Calculated properties

Q: What does rev-vdW-DF2 give for trigonal Ti₂V₂SSe₇ (P3m1)?
A: The magnetization M is 0.14 μ_B/atom.

Q: What does r²SCAN give for Ba4BiTe2Br (I4/mmm)?
A: The volume per atom is 43.7 Å³ per atom.

Q: What does Tersoff (force field) give for SiO2 (P1)?
A: The volume per atom is 18.6 Å³ per atom.
Experimentally, it has a volume of 14.74 Å³/atom (diffraction).

Task: estimate the GAM result for ZrS2 (P63mc).
Answer: calculated smallest direct gap 1.619 eV

Q: What does r²SCAN give for monoclinic Cu₂In (C2/m)?
A: The electronic density of states near the Fermi level (within about 0.2 eV) is 0.232 states/eV per atom and the ΔE relative to P63/mmc is -10.53 meV per atom.

Q: What does DFT-LDA give for Y4Sb3Bi (P2/c)?
A: The electronic density of states near the Fermi level (within about 0.4 eV) is 0.153 states/eV per atom.

Task: estimate the HSE result for Cu3Au-type PtNi₃ ((111)-layered antiferromagnetic order) (remark: doubtful: it includes the strain energy of another functional's geometry).
Answer: relative energy E_rel (FM-initialized state taken as zero) 71.99 meV per Ni atom

Q: What does HSE give for monoclinic Cu₃AgO₄ (P2) (remark: doubtful: it includes the strain energy of another functional's geometry)?
A: The formation energy per atom is -0.24 eV atom⁻¹.

Q: What does SevenNet-0 (machine-learned potential) give for monoclinic In₅BN₅As (Cm)?
A: The frequency of the lowest Γ-point optical mode (negative values denote imaginary frequencies) is 48.06 1/cm.

Q: What does HSE give for monoclinic Pt₃Si₄ (C2/m) (remark: doubtful: it includes the strain energy of another functional's geometry)?
A: The formation energy per atom is -0.61 eV atom⁻¹.

Q: What does BEEF-vdW give for tetragonal Sc₄ZrCd₅ (P4/mmm)?
A: The volume per atom is 22.5 Å³ per atom.

Q: What does r²SCAN give for Pt7Al (Fm-3m) (on the lattice of Hg7Al)?
A: The mean nearest-neighbor separation is 3.274 Å and the ⟨d⟩ from the Pt site to its 12 NNs is 3.274 Å.

Q: What does GGA-PBEsol give for UCo6Ge6 (P6/mmm) (+1.6% uniaxial strain along [11-20])?
A: The volume per atom is 13.2 Å³ per atom.

Task: estimate the r²SCAN result for tetragonal Ru₂NiAl₂ (I4mm) (uniaxial [001] strain of -2.4%).
Answer: mean ε_trans 0.934 %

Q: What does rev-vdW-DF2 give for trigonal Hf₃PtS₈ (P3̄m1)?
A: The formation energy per atom is -1.42 eV atom⁻¹.

Task: estimate the rev-vdW-DF2 result for monoclinic In₂GaTeSe₂ (Cm) (ε = -3% along [100], all other strain components zero).
Answer: energy relative to the unstrained structure 5.757 meV per atom and σ (uniaxial, tension positive) -2.024 GPa

Task: estimate the r²SCAN result for tetragonal Al₇AsSb₆ (I4̄m2).
Answer: polycrystalline shear modulus in the Voigt-Reuss-Hill approximation 33.78 GPa, Hill-averaged Young's modulus 84.86 GPa, elastic stiffness c11 109.2 GPa, elastic stiffness c12 22.82 GPa and elastic stiffness c13 42.20 GPa

Task: estimate the BEEF-vdW result for orthorhombic ordered Hf₀.₂₅Zr₀.₇₅Co (Pmmm).
Answer: electronic density of states near the Fermi level (within about 0.2 eV) 0.984 states/eV per atom, spin polarization near EF 5.80 % and largest local spin magnetic moment μ_spin 0.955 Bohr magnetons

Task: estimate the GGA-PBEsol result for tetragonal LaCuTa₂O₇Cl (P4/mmm).
Answer: magnetization M 0.05 μ_B/atom

Task: estimate the GFN1-xTB (tight binding) result for orthorhombic TiSe₃ (Cmcm).
Answer: electronic density of states near the Fermi level (within about 0.2 eV) 0.226 states/eV per atom

Q: What does HSE06+D3 give for GeBr4 (I-42m) (at 4.5 GPa)?
A: The calculated band gap Eg is 3.69 eV.

Task: estimate the M06-2X result for trigonal Hg₆STe₅ (P3m1).
Answer: calculated smallest direct gap 2.028 eV

Task: estimate the vdW-DF-cx result for tetragonal TaPd₂In (P4/mmm).
Answer: frequency of the lowest Γ-point optical mode (negative values denote imaginary frequencies) 86.57 1/cm

Task: estimate the evGW0@r²SCAN result for Tl4CdHgSi2Se8 (P-42m) (on the lattice of Tl4CdHgSi2Te8).
Answer: calculated band gap Eg 2.00 eV